| compound | space group | system | theory | remark | result | expt. |
|---|---|---|---|---|---|---|
| MnNi₂ intermetallic | Fd3̄m, cubic | - | HSE06 hybrid DFT | not the ground state; without LO-TO splitting | highest zone-center phonon frequency 399 cm⁻¹ | - |
| AuSn₂In intermetallic | I4̄m2, tetragonal | - | PET-OMat-S (machine-learned potential) | without LO-TO splitting | highest zone-center phonon frequency 117 cm⁻¹ | - |
| HfZrNi₄Al₂ intermetallic | P6̄m2, hexagonal | - | WC | - | density of states within about 0.2 eV of the Fermi level 0.672 states/eV per atom | - |
| Ta2NbWS6 | R3 | - | TM | - | density of states within about 0.2 eV of the Fermi level 0.561 states/eV per atom | - |
| TaRhNiCu intermetallic | I4̄m2, tetragonal | - | DFT (PBEsol) | - | formation energy -0.36 eV per atom | - |
| IrRhCuGa intermetallic | F4̄3m, cubic | - | HSE06 hybrid DFT | - | formation energy -0.37 eV per atom | - |
| RbCd₄P₂As | P4/mmm, tetragonal | on the lattice of RbMg4P2As | r2SCAN meta-GGA | - | computed smallest direct gap 0.685 eV | - |
| Sc2InN3 | Immm | - | HSE06 hybrid DFT | - | computed smallest direct gap 2.900 eV | - |
| gold lithium fluoride AuLiF₆ | R3̄, rhombohedral | on the lattice of AuAgF6 | HSE06 hybrid DFT | - | computed smallest direct gap 4.121 eV | - |
| rubidium gold selenide RbAu₃Se₂ | P3̄m1, trigonal | - | HSE06 hybrid DFT | - | volume 32.0 Å³ per atom | volume 28.17 Å³/atom (diffraction) |
| europium iron cobalt phosphide EuFeCoP₂ | I4̄m2, tetragonal | - | MACE-MPA-0 (machine-learned potential) | without LO-TO splitting | highest zone-center phonon frequency 387 cm⁻¹ | - |
| aluminum gallium tin iodide AlGaSnI₆ | R3, rhombohedral | +1% uniaxial strain along [1-100] | r2SCAN50 | - | computed smallest direct gap 5.042 eV | - |
| La₂ScZn intermetallic | P4mm, tetragonal | - | DFT (PBEsol) | - | lowest optical phonon at the zone centre (negative if imaginary) 65.22 cm⁻¹ | - |
| ScRhAu₂ intermetallic | P4/mmm, tetragonal | +3% uniaxial strain along [110], other dimensions held | DFT-LDA | - | density of states within about 0.2 eV of the Fermi level 0.131 states/eV per atom; energy relative to the unstrained cell 10.01 meV/atom; uniaxial stress, positive in tension 6.765 GPa | - |
| InGa2N2As | Imm2 | +1.5% biaxial strain in the (001) plane | r2SCAN meta-GGA | - | volume 16.1 Å³ per atom | - |
| TiPt₂Se₄Te₂ | P3̄m1, trigonal | +1% uniaxial strain along [11-20] | DFT (PBEsol) | - | computed band gap 0.00 eV | - |